First-principles data

Within DFT-HSE06, Ag3Hg2In3Te8 (P-4) is found to have a calculated least direct gap of 0.52 eV. Within DFT-HSE06, β-TaLi3O4 is found to have a calculated least direct gap of 6.38 eV, a calculated band gap with spin-orbit coupling of 6.26 eV, a density of 5.92 g/cm³ and an energy above competing phases of -21 meV/atom. As measured, TaLi3O4 (C2/c) has a smallest direct gap of 4.85 eV (diffuse reflectance). monoclinic strontium silver scandium oxide (Sr2AgScO4) (P2_1/c) was studied in DFT-HSE06, where its calculated least direct gap equals 3.33 eV. Within r²SCAN+rVV10, hexagonal potassium zinc sulfide (K6ZnS4) (P6_3mc) is found to have a calculated least direct gap of 2.29 eV. trigonal rubidium gold selenide (RbAu3Se2) (P-3m1) was studied in r²SCANh, where its calculated least direct gap equals 2.75 eV, its calculated band gap with spin-orbit coupling equals 2.11 eV, its density equals 7.74 g/cm³ and its energy above competing phases equals -39 meV/atom. InGeTe3 (P-31m) was studied in DFT-HSE06, where its calculated least direct gap equals 1.12 eV and its calculated band gap with spin-orbit coupling equals 0.54 eV. Within HSE06+D3, monoclinic TaKOCl4 (C2) is found to have a calculated least direct gap of 4.31 eV, a calculated band gap with spin-orbit coupling of 4.20 eV, a density of 3.89 g/cm³ and an energy above competing phases of 1 meV/atom. Within DFT-HSE06, orthorhombic SnZnAsP (I2_12_12_1) is found to have a calculated least direct gap of 1.20 eV. rhombohedral gallium sulfide (GaS) (R3m) was studied in HSE06+D3, where its calculated least direct gap equals 2.71 eV, its calculated band gap with spin-orbit coupling equals 2.18 eV, its density equals 4.06 g/cm³ and its energy above competing phases equals -86 meV/atom. When GaS (3-layer polytype, R3m) is measured, the band gap is 2.53 eV (nanostructure, optical). When GaS (P63/mmc) is measured, the smallest direct gap is 2.79 eV (powder, diffuse reflectance). When GaS (hexagonal, P63/mmc) is measured, the density is 3.75 g/cm³. delafossite GaCuO2 (R-3m) was studied in DFT-HSE06, where its calculated least direct gap equals 3.82 eV. When GaCuO2 (Pna21) is measured, the band gap is 1.47 eV (powder, diffuse reflectance absorption edge). Within DFT-HSE06, trigonal Cd5Te4Se (P3m1) is found to have a calculated least direct gap of 1.17 eV. Experimentally, Cd5Te4Se (alloy, F-43m) has a band gap of 1.43 eV (photoluminescence). ilmenite-type MnGeO3 was studied in r²SCAN+U, where its calculated least direct gap equals 2.68 eV. tetragonal barium titanium oxide (Ba3Ti2O7) (I4/mmm) was studied in DFT-HSE06, where its calculated least direct gap equals 3.42 eV. Within DFT-HSE06, monoclinic magnesium uranium nitride (Mg3UN4) (P2/c) is found to have a calculated least direct gap of 2.88 eV, a density of 6.63 g/cm³ and an energy above competing phases of 57 meV/atom. MnIrO4 (I41md) was studied in r²SCANh, where its calculated least direct gap equals 1.31 eV, its density equals 8.74 g/cm³ and its energy above competing phases equals 12 meV/atom. orthorhombic praseodymium indium oxide (PrInO3) (Pnma) was studied in DFT-HSE06 (remark: 4f levels left out), where its calculated least direct gap equals 4.21 eV and its calculated band gap with spin-orbit coupling equals 4.21 eV. BaSn2P2 (R-3m) was studied in DFT-HSE06, where its calculated least direct gap equals 0.18 eV and its calculated band gap with spin-orbit coupling equals 0.16 eV. ZnOsO4 (Cmmm) was studied in DFT-r2SCAN, where its calculated least direct gap equals 0.41 eV. Ba3Hf2O7 (I4/mmm) was studied in DFT-HSE06, where its calculated least direct gap equals 5.30 eV and its calculated band gap with spin-orbit coupling equals 5.17 eV. Within DFT-HSE06, tetragonal gallium aluminum phosphide (Ga3AlP4) (I-42m) is found to have a calculated least direct gap of 2.30 eV. Within DFT-HSE06, tetragonal MgGeTeO6 (P4_2nm) is found to have a calculated least direct gap of 3.15 eV. Within DFT-HSE06, orthorhombic Al2SrSiO3N2 (P2_12_12_1) is found to have a calculated least direct gap of 4.44 eV and a calculated band gap with spin-orbit coupling of 4.44 eV. monoclinic Ag4TeO5 (C2/c) was studied in DFT-HSE06, where its calculated least direct gap equals 1.00 eV. rhombohedral barium indium oxide (Ba3In4O9) (R32) was studied in DFT-HSE06, where its calculated least direct gap equals 3.08 eV. In3Al8Sb13 (P1) (no spin) was studied in HSEsol, where its calculated least direct gap equals 0.90 eV and its density equals 4.84 g/cm³. monoclinic Ga3SiCN3 (Pm) was studied in DFT-HSE06, where its calculated least direct gap equals 3.82 eV. Within DFT-HSE06, trigonal thulium silver telluride (TmAgTe2) (P3m1) (remark: 4f levels left out) is found to have a calculated least direct gap of 2.54 eV. Within DFT-HSE06, rhombohedral CaBa2C6O6N6 (R-3) is found to have a calculated least direct gap of 6.06 eV and a calculated band gap with spin-orbit coupling of 6.03 eV. orthorhombic lanthanum niobium oxide (La3NbO7) (Cmcm) was studied in DFT-HSE06, where its calculated least direct gap equals 4.60 eV, its density equals 6.30 g/cm³ and its energy above competing phases equals 6 meV/atom. Within DFT-HSE06, orthorhombic InYO3 is found to have a calculated least direct gap of 4.34 eV. triclinic sodium chromium oxide (Na2Cr2O7) (P-1) was studied in DFT-HSE06, where its calculated least direct gap equals 4.10 eV. monoclinic indium niobium oxide (InNbO3) (C2/m) was studied in DFT-HSE06, where its calculated least direct gap equals 2.54 eV, its calculated band gap with spin-orbit coupling equals 2.46 eV, its density equals 4.90 g/cm³ and its energy above competing phases equals 73 meV/atom.